DFT results

At the hybrid DFT (HSE06) level, SbGaO₂Se (space group P4mm) shows a computed VBM–CBM gap of 1.59 eV. According to HSEsol, TlAlPo₂ (space group I4/mcm) (+4.5% biaxial strain in the (001) plane) has a computed minimum direct energy gap of 0.529 eV and an optical transition energy (median) of 3.378 eV. At the EAM (force field) level, Ti₄FeAu₃ (space group P4/mmm) (+1.5% biaxial strain in the (110) plane) shows a V/N of 17.1 Å³ per atom. At the MACE-MPA-0 (machine-learned potential) level, In₄NPSb₂ (space group R3m) shows a V/N of 28.1 Å³ per atom. At the PET-MAD-S 1.6 (machine-learned potential) level, Hg₃Zn₅S₆Se₂ (space group P3m1) (remark: without LO-TO splitting) shows a highest-frequency Γ mode without LO–TO splitting of 330 cm^-1. At the HSE06+D3 level, C₁₂H₁₀N₂Te₂ (space group P1) shows a computed minimum direct energy gap of 2.559 eV. At the hybrid DFT (HSE06) level, K₂CdSnBr₆ (space group R3) shows a V/N of 35.1 Å³ per atom. At the hybrid DFT (HSE06) level, TaCu₃ (space group Fm3̄m) (remark: without LO-TO splitting) shows a highest-frequency Γ mode without LO–TO splitting of 219 cm^-1. At the DFT (PBEsol) level, TaWMo₂Co₁₂ (space group P6̄m2) (+2% biaxial strain in the (0001) plane, other dimensions held) shows a net magnetization of 0.20 μB per atom. At the BLYP level, NaBiPb2O6 (space group P4mm) shows a conduction-band effective mass of 0.29 mₑ. At the DFT (PBEsol) level, HgVF₆ (space group R3̄) shows a net magnetization of 0.12 μB per atom. At the DFT (LDA) level, Ti₄CoAu₈Al₃ (space group P4/mmm) (at 8 GPa) shows a net magnetization of 0.08 μB per atom. According to DFT (r2SCAN), Rh₈Au (space group I4/mmm) (-2% biaxial strain in the (001) plane) has a N(E) within ~0.2 eV of EF of 1.503 states/eV per atom and a mean biaxial stress (tension positive) of -8.781 GPa. According to DFT (PBEsol), Zr₂PtIr₃Si₄ (space group P4̄m2) (on the lattice of Zr2PtNi3Si4) has a c33 of 485.7 GPa, a c44 of 85.64 GPa, a VRH Poisson's ratio of 0.390, an isotropic aggregate VP of 6.043 km s⁻¹, a transverse sound velocity vt of the polycrystalline aggregate of 2.563 km s⁻¹ and a θD from elastic constants of 358.3 K. At the DFT (r2SCAN) level, Cu₅S₄Te (space group I4̄) shows an enthalpy of formation of -0.24 eV/atom. According to DFT (PBEsol), Nb₄Zn₃ (space group P6/mmm) has a volumetric mass density of 8.577 g/cm³, an average distance from each atom to its closest neighbor of 2.581 Å, an a of 5.022 Å, a lattice parameter c of 5.033 Å and an average of the 12 shortest interatomic distances from the Zn site of 2.753 Å. At the DFT (PBEsol) level, RuP (space group Immm) shows a V/N of 13.4 Å³ per atom. At the SevenNet-0 (machine-learned potential) level, Li₂BeSn (space group F4̄3m) shows an enthalpy of formation of -0.18 eV/atom. At the MS1 level, corundum-type Mg₄Ta₂O₉ (space group P3̄c1) (at 12 GPa) shows a computed minimum direct energy gap of 4.740 eV. At the AM05 level, MgSiO₃ ilmenite shows a computed minimum direct energy gap of 6.333 eV. When MgSiO3 (enstatite, Pbca) is measured, the band gap is 8.8 eV (300 K, normal-incidence specular reflectance). According to evGW@r2SCAN, α-cristobalite GeO₂ (space group P4₁2₁2) has a computed VBM–CBM gap of 7.59 eV. In the lab, GeO2 (rutile, P42/mnm) shows a band gap of 4.6 eV. At the hybrid DFT (HSE06) level, rocksalt ZnO (space group Fm3̄m) (-1.5% uniaxial strain along [111], other dimensions held) shows an average distance from each atom to its closest neighbor of 2.127 Å, a minimum distance from Zn to its nearest neighbors of 2.127 Å and a distance from Zn to its farthest first-shell neighbor of 2.127 Å. At the DFT (PBEsol) level, Ag3TiF7 (space group Cm) shows an a of 8.708 Å, a unit cell dimension b of 7.142 Å, a lattice parameter c of 6.010 Å, a volumetric mass density of 5.311 g/cm³, an average distance from each atom to its closest neighbor of 1.987 Å and a β angle of the conventional unit cell of 122.4 deg. According to PET-OMat-S (machine-learned potential), Fe₄CoPdAu₂ (space group I4/mmm) (remark: without LO-TO splitting) has a highest-frequency Γ mode without LO–TO splitting of 224 cm^-1. According to PET-MAD-S 1.6+D3(BJ) (machine-learned potential), C₃H₅N₃O₄ (space group Cc) has a V/N of 9.1 Å³ per atom. When it is measured, the volume is 9.47 Å³/atom (173 K, diffraction). At the r2SCAN+rVV10 level, ZrNb₃Se₈ (space group R3̄m) (-2.4% biaxial strain in the (0001) plane) shows a N(E) within ~0.4 eV of EF of 0.479 states/eV per atom, a strain energy of 13.93 meV/atom and a mean biaxial stress (tension positive) of -3.820 GPa. According to WC, W₂Au (space group C2/m) (remark: doubtful: it includes the strain energy of another functional's geometry) has an enthalpy of formation of 0.34 eV/atom. At the PBEsol+SOC level, BaNpO₃ (space group Pm3̄m) shows a maximum local spin moment of 2.657 μB and a maximum on-site orbital magnetic moment (absolute value) of 2.338 μB. According to DFT (r2SCAN), Hf₂Si₃Ge (space group Amm2) has an enthalpy of formation of -0.53 eV/atom. According to DFT (r2SCAN), Mg₄Pt₂GaSn (space group P6̄m2) (-0.5% uniaxial strain along [1-100]) has an average lateral strain of 0.163 %. At the hybrid DFT (HSE06) level, Al7P4Sb3 (space group R3) shows an a of 10.77 Å, a lattice parameter c of 9.975 Å, a volumetric mass density of 3.374 g/cm³, an average distance from each atom to its closest neighbor of 2.437 Å, a minimum distance from Sb to its nearest neighbors of 2.624 Å and a distance from Sb to its farthest first-shell neighbor of 2.653 Å. At the DFT (PBEsol) level, LaGdNi₄Ga₂ (space group P6̄m2) (at 4 GPa) shows a N(E) within ~0.2 eV of EF of 0.596 states/eV per atom, a spin polarization near the Fermi level of -0.12 % and a maximum local spin moment of 6.942 μB.